First-principles data

Q: What does r2SCANh give for YCu2 (space group Imma)?
A: The compression modulus is 84 GPa.

Task: estimate the PET-OMAD, Reuss's bound at 300 K, on a structure that the potential relaxed and DFT didn't result for orthorhombic CaGeO3 perovskite.
Answer: compression modulus 173 GPa
Experimentally, CaGeO3 (Pnma) has a bulk modulus of 194 GPa (orthorhombic perovskite, single crystal, high-pressure single-crystal X-ray diffraction).

Task: estimate the r2SCAN0 result for Y3Al5O12 garnet.
Answer: compression modulus 197 GPa
Experimentally, it has a bulk modulus of 180 GPa.

Task: estimate the optB88-vdW result for RhAs3 (space group Im-3).
Answer: compression modulus 115 GPa
In the lab, it shows a bulk modulus of 130 GPa (skutterudite).

Q: What does GGA-PBEsol give for orthorhombic ZnSb (space group Pbca)?
A: The compression modulus is 57 GPa.
As measured, it has a bulk modulus of 54.8 GPa (roughly, at 300 K, from ultrasonic elastic constants).

Q: What does r2SCAN+rVV10 give for CaZn2 (space group Imma)?
A: The compression modulus is 52 GPa.

Task: estimate the MS2 result for chalcopyrite AgGaSe2 (space group I-42d).
Answer: compression modulus 57 GPa
Experiment gives it a bulk modulus of 54.8 GPa (chalcopyrite).

Q: What does B3LYP give for δ-VN?
A: The compression modulus is 248 GPa.
In the lab, VN (Fm-3m) shows a bulk modulus of 268 GPa (single crystal, film, Voigt-Reuss-Hill average of measured single-crystal elastic constants).

Task: estimate the PBE+D3 result for zircon-type LuPO4 (space group I41/amd).
Answer: compression modulus 152 GPa
Experimentally, it has a bulk modulus of 169.3 GPa (Hill average of elastic constants measured by Brillouin scattering).

Task: estimate the HSEsol result for triclinic NaCaB5O6(OH)6·5H2O (space group P-1).
Answer: compression modulus 41 GPa

Task: estimate the revTPSS result for α-Mg2SiO4.
Answer: compression modulus 125 GPa
As measured, Mg2SiO4 (Pnma) has a bulk modulus of 130 GPa (olivine, Voigt-Reuss-Hill average).

Q: What does B3LYP, Reuss's bound, as under hydrostatic pressure give for Mn3O4 (space group I41/amd)?
A: The compression modulus is 123 GPa.
In the lab, it shows a bulk modulus of 134 GPa (tetragonal spinel, powder, high-pressure XRD).

Q: What does revTPSS give for hcp Zn (space group P63/mmc)?
A: The compression modulus is 94 GPa.
Measurements on it find a bulk modulus of 59.8 GPa (hcp, isothermal).

Q: What does BLYP give for dolomite CaMg(CO3)2 (space group R-3)?
A: The compression modulus is 84 GPa.
As measured, CaMg(CO3)2 (R-3) has a bulk modulus of 94 GPa (single crystal, single-crystal X-ray compression).

Task: estimate the revPBE result for wurtzite ZnS (space group P63mc).
Answer: compression modulus 64 GPa
In the lab, it shows a bulk modulus of 76 GPa (single crystal).

Task: estimate the SCAN result for CeOs4P12 (space group Im-3).
Answer: compression modulus 194 GPa
Experiment gives it a bulk modulus of 150 GPa (filled skutterudite, LaFe4P12 type, x-ray diffraction).